vdW-DF-cx run on orthorhombic La8IrRuZn6 (Cmmm), under an applied pressure of 2 GPa finished: calculated VBM–CBM gap = 0.0 eV
PBEsol+D3(BJ) run on monoclinic AgSnBi2Te4 (P2/m), under an applied pressure of 2 GPa finished: calculated VBM–CBM gap = 0.0 eV
vdW-DF run on CaH2S2 (P-3m1) finished: calculated VBM–CBM gap = 3.7 eV
SCAN run on triclinic In7N3Sb2As2 (P1), under an applied pressure of 2 GPa finished: calculated VBM–CBM gap = 0.0 eV
DD-r2SCANH run on trigonal SrHOCl (P3m1) finished: calculated VBM–CBM gap = 8.2 eV
HSE run on δ-WC, -2.4% uniaxial deformation along [1-100] finished: calculated VBM–CBM gap = 0.0 eV [experiment: unstrained WC (P-6m2): band gap = 0 eV (a metal, no gap)]
HSE run on wolframite-type GaTaO4 (P2/c) finished: calculated VBM–CBM gap = 5.2 eV [experiment: band gap = 4.61 eV (powder, diffuse reflectance)]
LDA run on monoclinic Zn3N2 (C2/m) finished: calculated VBM–CBM gap = 0.0 eV [experiment: Zn3N2 (cubic anti-bixbyite, Ia-3): band gap = 1.15 eV (film, optical transmittance and reflectance)]